| crystal | symmetry | system | theory | remark | result | experiment |
|---|---|---|---|---|---|---|
| Ni<sub>3</sub>Au<sub>2</sub>CuSn<sub>2</sub> | Pm | under uniaxial strain of +2.4% in the [100] direction | r2SCAN | - | density of states within about 0.2 eV of the Fermi energy 0.535 states/eV per atom; E<sub>strained</sub> − E<sub>unstrained</sub> 1.975 meV per atom; uniaxial stress (+ tensile, − compressive) 1.603 GPa | - |
| WNb<sub>2</sub>Ge<sub>2</sub>Si<sub>4</sub> | C2/m | under uniaxial strain of +3% in the [001] direction | r2SCAN | - | density of states within about 0.2 eV of the Fermi energy 0.261 states/eV per atom; E<sub>strained</sub> − E<sub>unstrained</sub> 14.63 meV per atom; uniaxial stress (+ tensile, − compressive) 10.21 GPa | - |
| MoIrRu3Ni3 | P-4m2, no. 115 | - | PBEsol | - | density ρ 12.63 g/cc; mean NN distance 2.593 Å; length of lattice vector a 3.669 Å; lattice constant c 7.496 Å; Ru-site bond length averaged over the 12 nearest neighbours 2.617 Å | - |
| MoRu<sub>5</sub>Si<sub>4</sub> | P4/mmm | - | SevenNet-0 (machine-learned potential) | - | heat of formation -0.49 eV per atom | - |
| SrMg<sub>5</sub> | P6/mmm | - | HSE06 | - | heat of formation -0.05 eV per atom | - |
| SrPtCl<sub>6</sub> | R-3m | lattice fixed to that of SrPtBr<sub>6</sub> | optB88-vdW | doubtful | harmonic average of the effective mass of holes over crystal directions 4.129 m₀ | - |
| Ti<sub>2</sub>SnPtS<sub>8</sub> | P2/m | +1% (001) biaxial strain, out-of-plane dimension fixed | r2SCAN+D3(BJ) | doubtful: the gap is so narrow that the bands may be crossed or inverted | theoretical bandgap 0.05 eV | - |
| Sb<sub>2</sub>SSe<sub>2</sub> | P-3m1 | - | HSE06+D3(BJ) | - | theoretical minimum direct band gap 0.391 eV | Sb2SSe2 (alloy, Pnma): band gap = 1.25 eV (nanostructure, optical absorption) |
| ordered Mg<sub>0.4</sub>Cd<sub>0.6</sub>Te | I-4m2 | - | CHGNet 0.3.0 (machine-learned potential) | - | atomic volume 35.5 Å3/atom | - |
| Ir<sub>2</sub>ZnGa | Fm-3m | - | PET-MAD-S 1.6 (machine-learned potential) | - | Hill-averaged shear modulus G<sub>H</sub> 105.7 GPa; Young's modulus E in the Hill approximation 273.5 GPa; elastic stiffness constant C<sub>11</sub> 365.8 GPa; elastic stiffness constant C<sub>12</sub> 149.8 GPa; elastic stiffness constant C<sub>44</sub> 104.1 GPa; ν (Hill average) 0.294 | - |
| Sc<sub>2</sub>Ti<sub>2</sub>MoAl<sub>3</sub> | I-4m2 | - | HSE06 | - | heat of formation -0.39 eV per atom | - |
| CdCoF5 | Immm | spins alternating (110) planes | SCAN | - | magnetic moment 0.00 μ_B/atom | - |
| VNb<sub>5</sub>Sn<sub>2</sub> | P-4m2 | biaxial ε<sub>∥</sub> = -0.8%, (100) plane | PBEsol | - | atomic volume 17.6 Å3/atom | - |
| Pd<sub>3</sub>S | Cmcm | under uniaxial strain of -3% in the [100] direction | PBEsol | - | theoretical bandgap 0.00 eV | - |
| TaNiGa | P-62m | - | HSE06 | - | theoretical bandgap 0.00 eV | - |
| LiSc<sub>2</sub>BiO<sub>6</sub> | R3 | biaxial ε<sub>∥</sub> = -2.25%, (0001) plane | HSE06 | - | length of lattice vector a 5.234 Å; lattice constant c 14.62 Å; density ρ 5.770 g/cc; mean NN distance 2.032 Å; shortest Li nearest-neighbour distance 2.032 Å; longest center-to-vertex distance in the Li coordination polyhedron 2.032 Å | - |